Calculated properties

| Formula | Symmetry | Case | Functional | Remark | Result | expt. |
|---|---|---|---|---|---|---|
| tetragonal KHCl₂ | #140 | - | mBJ | doubtful | harmonic average of the effective mass of holes over crystal directions 1.871 m₀ | - |
| orthorhombic dicobalt carbide (Co₂C) | #60 | cell parameters taken from Co₂N | PBEsol+DMFT | - | largest persistent d-electron local moment in the paramagnet 0.238 μ_B; maximum instantaneous local moment of a d shell 1.451 μ_B; quasiparticle mass renormalization 1.587 | - |
| orthorhombic NbCu₂ intermetallic | #71 | - | HSE06 | - | heat of formation 0.15 eV per atom | - |
| orthorhombic Fe₄PtPdNi₂ intermetallic | #65 | under 10 GPa pressure | GGA-PBEsol | - | K0 262 GPa | - |
| triclinic C₃H₃N₇S₃ | #2 | under 1.5 GPa pressure | HISS | doubtful | me* 1.14 m₀ | - |
| orthorhombic magnesium zinc sulfide MgZn₅S₆ | #21 | -3% axial strain along [001] at fixed cross-section | evGW0@PBEsol | - | calculated electronic band gap 3.82 eV | - |
| orthorhombic IrGa intermetallic | #62 | - | PET-OMAD-S (machine-learned potential) | - | K0 195 GPa | - |
| orthorhombic cerium monosilicide (CeSi) | #62 | -0.8% axial strain in the [010] direction | GGA-PBEsol | - | d_max from Ce to its first coordination shell 3.171 angstrom; avg. transverse strain εT 0.222 % | - |
| hexagonal silicon carbide (SiC) | #194 | - | GFN1-xTB (tight binding) | - | atomic volume 15.5 Å³/atom | SiC (R3m): volume = 10.35 Å³/atom (diffraction) |
| tetragonal La₂Cr₂CSi₂ | #139 | - | HSE06 | - | heat of formation -0.20 eV per atom | - |
| rhombohedral Ti₂Co₃Ag₂ intermetallic | #160 | - | N12 | doubtful: it includes the strain energy of another functional's geometry | heat of formation 0.19 eV per atom | - |
| rhombohedral silver selenide Ag₂Se₃ | #166 | - | optPBE-vdW | - | electronic density of states near the Fermi level (within about 0.2 eV) 0.536 states/eV per atom | - |
| tetragonal Mn₂FeAl₃ intermetallic | #123 | -1% isotropic strain within the (001) plane | GGA-PBEsol | - | unit-cell edge length a 2.816 angstrom; cell length c 9.138 angstrom; density 5.654 g/cm^3; nearest-neighbor distance averaged over all atoms 2.483 angstrom; shortest center-to-vertex distance in the Al coordination polyhedron 2.427 angstrom; d_max from Al to its first coordination shell 3.181 angstrom | - |
| orthorhombic CsO₂Cl | #63 | -1.5% isotropic strain within the (100) plane | HSE06 | doubtful | me* 0.76 m₀ | - |
| ReMoVSe5Te | Cm | - | PET-OMat-S+D3(BJ) (machine-learned potential) | - | atomic volume 20.3 Å³/atom | - |
| rhombohedral Cu₆Pb intermetallic | #166 | - | AM05 | - | electronic density of states near the Fermi level (within about 0.2 eV) 0.305 states/eV per atom | - |
| orthorhombic niobium chromium indium boride NbCr₂InB₄ | #47 | - | N12 | - | heat of formation -0.54 eV per atom | - |
| trigonal YAl₂B₅N₈ | #156 | - | r²SCAN+D3(BJ)-ATM | - | calculated electronic band gap 0.00 eV | - |
| rhombohedral titanium carbide Ti₄C₃ | #166 | - | r²SCAN | - | K0 184 GPa | - |
| orthorhombic cadmium zinc tin oxide CdZnSnO₄ | #51 | -2% axial strain in the [001] direction | r²SCAN | - | strain energy 2.059 meV atom⁻¹; stress along the uniaxial loading direction (positive for tension) -2.413 GPa | - |
| hexagonal boron nitride (BN) | #187 | +2% axial strain in the [11̄00] direction | DD-r²SCANH | - | calculated electronic band gap 6.54 eV | unstrained BN (P-6m2): optical gap = 6.04 eV (deep-UV cryogenic micro-photoluminescence of the exciton) |
| monoclinic LiH₃NBr | #4 | cell parameters taken from LiH₃NI | HSE06+D3 | - | nearest-neighbor distance averaged over all atoms 1.457 angstrom; average distance from the Br site to its 7 nearest neighbors 2.990 angstrom | - |
| NpI3 | P63/m | - | r²SCAN | - | maximum local spin moment 3.915 μ_B | - |
| trigonal Lu₂S₂Te | #164 | - | GGA-PBEsol | - | density 7.383 g/cm^3; nearest-neighbor distance averaged over all atoms 2.729 angstrom; unit-cell edge length a 4.332 angstrom; cell length c 7.496 angstrom; average distance from the Lu site to its 4 nearest neighbors 2.642 angstrom | - |